Relaxed structures from a DFT study of Mo on Ge's site in GeSe (Pnma)

They can include metastable forms and reference structures, such as a clean host or a free molecule. Learned potentials proposed many of the starting structures, and made any amorphous part.

A periodic cell (Ge23MoSe24, charge +4), relaxed in HSE06:
48
Lattice="0 -3.7969 -9.0978 0 -11.3908 0 -10.9665 0 -4.5489" pbc="T T T"
Se -9.572 -12.33 -11.802
Se -9.533 -4.726 -11.775
Se -9.32 -8.543 -11.566
Ge -7.16 -12.402 -10.868
Ge -6.947 -8.489 -10.76
Ge -7.163 -4.605 -10.732
Ge -1.285 -8.659 -9.284
Se -7.46 -10.463 -9.218
Se -7.437 -6.557 -9.13
Se -7.712 -2.749 -9.145
Se -3.65 -4.765 -8.968
Se -3.697 -12.464 -8.911
Se -3.78 -8.608 -8.945
Ge -9.842 -10.376 -8.448
Ge -9.873 -6.575 -8.334
Ge -10.207 -2.781 -8.133
Ge -4.062 -10.518 -7.252
Ge -3.993 -6.704 -7.251
Ge -3.928 -2.952 -7.235
Se -1.54 -10.444 -6.867
Se -1.476 -6.693 -6.883
Se -1.308 -2.865 -6.946
Se -9.304 -4.713 -6.739
Se -9.483 -12.115 -6.56
Se -9.458 -8.591 -6.635
Ge -6.734 -4.623 -6.288
Ge -6.926 -12.196 -6.192
Ge -6.879 -8.553 -6.204
Ge -0.721 -4.831 -5.365
Ge -0.889 -12.3 -5.281
Ge -1.17 -8.568 -5.175
Se -3.396 -12.504 -4.66
Se -3.655 -8.544 -4.617
Se -7.045 -6.562 -4.619
Se -7.11 -2.77 -4.559
Se -7.575 -10.37 -4.53
Se -3.142 -4.776 -4.386
Ge -9.529 -6.494 -4.291
Mo -10.215 -10.47 -4.237
Ge -9.581 -2.994 -4.245
Ge -4.202 -10.571 -3.147
Ge -3.933 -6.665 -2.867
Ge -3.833 -2.878 -2.885
Se -1.805 -10.449 -2.384
Se -1.512 -6.749 -1.987
Se -1.442 -2.806 -1.897
Ge -1.367 -8.78 -0.599
Ge -1.371 -0.704 -0.603

A periodic cell (Ge23MoSe24, charge +4), relaxed in DD-RSH-CAM:
48
Lattice="0 -3.7969 -9.0978 0 -11.3908 0 -10.9665 0 -4.5489" pbc="T T T"
Mo -10.199 -14.288 -13.314
Se -9.558 -12.349 -11.781
Se -9.511 -4.729 -11.734
Se -9.321 -8.546 -11.564
Ge -7.144 -12.389 -10.856
Ge -6.934 -8.474 -10.77
Ge -7.13 -4.595 -10.711
Ge -1.306 -8.646 -9.294
Se -7.454 -10.44 -9.218
Se -7.399 -6.557 -9.115
Se -7.679 -2.733 -9.106
Se -3.669 -4.767 -8.973
Se -3.715 -12.477 -8.915
Se -3.806 -8.611 -8.948
Ge -9.849 -10.37 -8.445
Ge -9.85 -6.573 -8.348
Ge -10.179 -2.78 -8.143
Ge -4.079 -10.534 -7.259
Ge -4.021 -6.705 -7.253
Ge -3.948 -2.959 -7.225
Se -1.54 -10.448 -6.885
Se -1.485 -6.701 -6.902
Se -1.319 -2.875 -6.949
Se -9.449 -8.565 -6.668
Se -9.302 -4.717 -6.73
Se -9.473 -12.109 -6.561
Ge -6.726 -4.622 -6.283
Ge -6.905 -12.194 -6.193
Ge -6.866 -8.542 -6.205
Ge -0.715 -4.838 -5.376
Ge -0.866 -12.305 -5.296
Ge -1.15 -8.573 -5.192
Se -3.401 -12.496 -4.666
Se -3.649 -8.559 -4.629
Se -7.054 -6.563 -4.609
Se -7.115 -2.764 -4.559
Se -7.573 -10.365 -4.533
Se -3.173 -4.786 -4.402
Ge -9.542 -6.515 -4.272
Ge -9.6 -2.972 -4.226
Ge -4.202 -10.573 -3.133
Ge -3.967 -6.673 -2.884
Ge -3.866 -2.879 -2.902
Se -1.8 -10.455 -2.358
Se -1.533 -6.725 -2.007
Se -1.463 -2.82 -1.923
Ge -1.367 -8.744 -0.595
Ge -1.371 -0.738 -0.593
